First-principles data

ordered Ga$_{0.875}$Al$_{0.125}$P$_{0.5}$As$_{0.5}$ in R3m, neutral vacancy on the As sublattice (VAs) (site 3 of 4), 48-atom cell by HSE (remark: doubtful) => calculated widest gap near the Fermi level 0.591 eV, net spin moment of the cell 1 μB
V in Pm$\bar{3}$n, (001) face, 11.2 Å film by GGA-PBEsol => calculated band gap 0.00 eV [experiment: bulk V (Im-3m): band gap 0 eV (a metal, no gap)]
GaAlP2 in R-3m, In substituting for Ga, 1 in 8 by r²SCAN => lattice constant a 3.872 Å, lattice constant c 39.01 Å, mean distance from the doped site to its 4 nearest neighbours 2.525 Å, change in volume per atom 1.597 %
Mg-Sc-Pt compound MgScPt in P31m by GGA-PBEsol => density of states within about 0.4 eV of the Fermi level 0.757 states/eV per atom
Ba-Ag compound Ba$_{5}$Ag in P4/mmm, (101) face, 8.1 Å film by HISS => work function 2.36 eV
Rh-Ni-Al compound RhNiAl$_{2}$, slab model of the (110) surface, about 12 Å thick, with Co for the outermost Al by HSE => calculated band gap 0.00 eV
La$_{2}$Pd$_{4}$NiSb$_{3}$ (lanthanum palladium nickel antimonide) in P$\bar{4}$m2, neutral Ni-on-Sb antisite defect (NiSb) (5-fold site), 30-atom cell, from the pure elements by GGA-PBEsol => formation energy 2.46 eV
NbMo$_{2}$C$_{3}$ (niobium molybdenum carbide) in P$\bar{6}$2c by SevenNet-l3i5 (machine-learned potential) => formation energy -0.14 eV/atom
Gd$_{2}$O$_{3}$ (gadolinium oxide) in Ia$\bar{3}$, P incorporated on the O sublattice (PO), 1 in 24 by HSE => calculated gap between filled and empty levels 1.803 eV, net spin moment of the cell 113 μB, largest spin moment on one atom 6.943 μB
Cs$_{2}$Ge$_{2}$Hg$_{3}$S$_{8}$ in P$\bar{1}$ by evGW@r2SCAN => calculated widest gap near the Fermi level 3.754 eV, calculated gap between filled and empty levels 3.754 eV
Sr-In-Bi compound SrInBi$_{2}$ in P4/mmm by GGA-PBEsol => density of states within about 0.4 eV of the Fermi level 0.468 states/eV per atom
Cs$_{6}$Fe$_{2}$O$_{5}$ (cesium iron oxide) in Cm, K incorporated on the Cs sublattice (KCs) (18-fold site), 1 in 12 by r²SCAN => net spin moment of the cell 0.000 μB, largest spin moment on one atom 3.270 μB
CuGe$_{2}$P$_{3}$ in Cc by PET-OMAD-S (machine-learned potential) => lowest optical phonon at the zone centre (negative if imaginary) 69.08 cm⁻¹
ScRhNiZn in F-43m, Co substituting for Ni, 1 in 8 by r2SCAN+rVV10 => substitution energy 0.43 eV
CoSi in Pnma, (100) surface, 5.3 Å film by HSE (remark: doubtful: it includes the strain energy of another functional's geometry) => surface energy 2.21 J/m2
C$_{8}$Si$_{7}$Ti in Cm, B incorporated on the C sublattice (BC) (site 6 of 8), 1 in 16 by r²SCAN => lattice constant a 21.08 Å, lattice constant b 3.126 Å, lattice constant c 5.430 Å, mean distance from the doped site to its 4 nearest neighbours 1.969 Å, change in volume per atom 1.259 %
Fe$_{3}$Ge$_{2}$ (iron germanide) in R$\bar{3}$m by MACE-MPA-0 (machine-learned potential) => shear modulus (Hill average) 60.57 GPa, Young's modulus (Hill average) 153.2 GPa, elastic constant C11 227.9 GPa, elastic constant C12 105.2 GPa, elastic constant C13 36.73 GPa, elastic constant C33 186.7 GPa
ZrTiC (zirconium titanium carbide) in C2/m, (110) face, 12.2 Å film by vdW-DF-cx => density of states within about 0.2 eV of the Fermi level 0.800 states/eV per atom
VAlO3 in P21/m, (110) surface, 10.4 Å film by r²SCAN (remark: not the ground state) => surface energy 1.18 J/m2
La$_{2}$Pd$_{4}$P$_{3}$ (lanthanum palladium phosphide) in I$\bar{4}$m2 by mBEEF => density of states within about 0.2 eV of the Fermi level 0.232 states/eV per atom
RbC (rubidium carbide) in Pnma, neutral He at an interstitial site (He$_{i}$), 32-atom cell, Rb-rich by PET-OMat-S+D3(BJ) (machine-learned potential) => formation energy -0.01 eV
Ag4C4N4Te3S in Pm by r²SCAN => hole mass (harmonic mean over directions) 0.530 m_e, energy of mixing from AgCNS and AgCNTe in the Pnnm structure 8.502 meV/atom
Rb-Ba-Hg-Bi compound RbBaHgBi in F$\bar{4}$3m, neutral Ba-on-Rb antisite defect (BaRb), 32-atom cell, from the pure elements by r²SCAN (remark: doubtful) => formation energy -0.74 eV
Y$_{3}$PdZn$_{3}$Si$_{2}$ (yttrium palladium zinc silicide) in P$\bar{6}$2m by PET-OMat-S (machine-learned potential) => shear modulus (Hill average) 49.07 GPa, Young's modulus (Hill average) 123.2 GPa, elastic constant C11 133.1 GPa, elastic constant C12 36.25 GPa, elastic constant C13 71.51 GPa, elastic constant C33 140.9 GPa